Simulation summary

1. galena (PbS) (Fm-3m), neutral S vacancy, 32-atom cell, Pb-rich: DFT (PBE) defect formation energy 0.95 eV
2. PdNiGe2 (Pmn21): MACE-MPA-0 (machine-learned potential) average volume per atom 15.2 Å³/atom
3. orthorhombic Ga5P2As3 (Imm2): DFT (PBEsol) direction-averaged hole mass m_h (harmonic mean) 0.143 m0, Hill-averaged shear modulus G_H 47.15 GPa, VRH-averaged elastic modulus E 117.1 GPa, ν_H 0.242, empirically estimated Vickers hardness 7.119 GPa
4. monoclinic In2GaAlN4 (Pm), neutral aluminum vacancy (V_Al), cell size N_atoms = 32: hybrid DFT (HSE06) theoretical HOMO-LUMO energy gap ΔE_HL 0.528 eV, M_tot per cell 3 μB, largest single-site spin moment (m_max) 0.557 μB
5. tetradymite-type Sb2SeTe2: PBE+D3(BJ) cell parameter a 4.190 Å, lattice constant c 29.23 Å; vs experiment: a = 4.178, c = 29.896 Å (rhombohedral tetradymite, 300 K, hexagonal setting, powder XRD)
6. tetragonal Co2HfSi2 (100) (I4/mmm), 3.7 Å thin film: DFT (PBE) D(E) averaged from about 0.2 eV below to about 0.2 eV above E_F 0.832 states/eV per atom
7. wurtzite HgSe (11-20) (P63mc), 10.9 Å thin film: DFT (PBE) E_vac − E_VBM 5.33 eV; vs experiment: HgSe (F-43m): ionisation energy 5.8 eV (photoelectric threshold)
8. α-Ga2O3 (0001) (R-3c), 9.0 Å thin film: HSE06@PBE CBM depth below vacuum 3.45 eV; vs experiment: Ga2O3 (C2/m): electron affinity 4 eV
9. orthorhombic Ti3WC2 (Ima2), neutral titanium vacancy (V_Ti) (site 2 of 2), 24-atom cell, chemical potentials of the pure elements: r²SCAN+SOC (remark: doubtful: it includes the strain energy of another functional's geometry) defect formation energy 4.03 eV
10. Bi4Sb2Te9, sheet: DFT (LDA) E_vac − E_VBM 5.41 eV
11. 4H-ZnS: MACE-MPA-0 (machine-learned potential) E_form -0.81 eV/atom; vs experiment: ZnS (zinc blende, F-43m): formation enthalpy -203 kJ/mol (298 K)
12. tetragonal Hf3TiN4 (I4/mmm), neutral titanium vacancy (V_Ti), 32-atom cell, chemical potentials of the pure elements: PET-OMAD-S (machine-learned potential) defect formation energy 2.16 eV
13. 2H-CuAlO2 (P63/mmc), neutral Cu-on-Al antisite, 32-atom cell: DFT (PBEsol) (remark: doubtful: the moment doesn't fit the electron count, so bands are partly filled on this k-mesh) M_tot per cell 0.560 μB, largest single-site spin moment (m_max) 0.296 μB
14. wurtzite AlN: PBE0@PBE theoretical E_g^dir 6.181 eV; vs experiment: band gap 6.2 eV (adamantine, 300 K)
15. rhombohedral Ga2SeS (R3m), sheet, 1-layer slab: PBE+D3(BJ) direction-averaged hole mass m_h (harmonic mean) 3.284 m0
16. tetragonal CsNaPdI2Br4 (I-4m2): DFT (r2SCAN) (remark: doubtful: the cell and its end members may not have kept one structure) mixing energy relative to Cs2PdI2Br4 and Na2PdI2Br4 in the I4/mmm structure 6.795 meV atom⁻¹
17. Be2Cu (Fd-3m): DFT (r2SCAN) D(E) averaged from about 0.4 eV below to about 0.4 eV above E_F 0.177 states/eV per atom
18. monoclinic HfGeZrTiO8 (Pm), nitrogen incorporated on the oxygen sublattice (N_O) (next to 1 Hf and 2 Ti), doped with 12.5% nitrogen: BLYP M_tot per cell 1 μB, largest single-site spin moment (m_max) 0.523 μB
19. tetragonal NbRuAl2 (100) (I-4m2), 3.9 Å thin film: DFT (PBE) theoretical energy gap 0.00 eV
20. B1 MgS (001), 10.4 Å thin film: RPBE+D3 E_vac − E_VBM 5.50 eV
21. monoclinic MoTe2, sheet, 1-layer slab: PBE+D3(BJ) work function φ 4.44 eV; vs experiment: MoTe2 (1T' (monoclinic), P21/m): work function 4.5 eV (film, UPS)
22. monoclinic Al2Ga4As3I3 (Cm): rVV10 (remark: doubtful: the cell and its end members may not have kept one structure) mixing energy relative to Ga2AsI and Al2AsI in the Cm structure -2.820 meV atom⁻¹
23. monoclinic BiSbSe3 (C2/m), sheet, 1-layer slab: revPBE+D3(BJ) CBM depth below vacuum 4.69 eV
24. tetragonal La6GaAs (P4/mmm): optB88-vdW D(E) averaged from about 0.4 eV below to about 0.4 eV above E_F 1.178 states/eV per atom
25. trigonal Al2PAs (P3m1): DFT (PBE) frequency of the highest optical mode at Γ in the computed cell 403.8 1/cm
26. monoclinic Sn2SSe3 (P21/m), sheet, thickness of 2 layers: LAK E_vac − E_VBM 6.38 eV
27. tetragonal YScN2 (P4/mmm), neutral nitrogen self-interstitial (N_i), cell size N_atoms = 32: DFT (PBEsol) (remark: doubtful: the cell isn't fully relaxed) M_tot per cell 1.073 μB, largest single-site spin moment (m_max) 0.138 μB
28. orthorhombic ZrGeO4 (010) (Cmmm), 10.0 Å thin film: DFT (PBE) E_vac − E_VBM 6.81 eV
29. tetragonal Ti2NbN3 (001) (I4/mmm), 12.8 Å thin film: DFT (PBE) work function φ 3.23 eV
30. rhombohedral PbSnSTe (11-20) (R3m), 8.8 Å thin film: DFT (PBE) γ_surf 0.17 J/m2
31. triclinic ReWMo2P4As4 (P1): SCAN (remark: doubtful: it includes the strain energy of another functional's geometry) E_form -0.25 eV/atom
32. monoclinic In2GaAl2P5 (Cm): DFT (PBEsol) separation of the closest pair of atoms 2.346 Å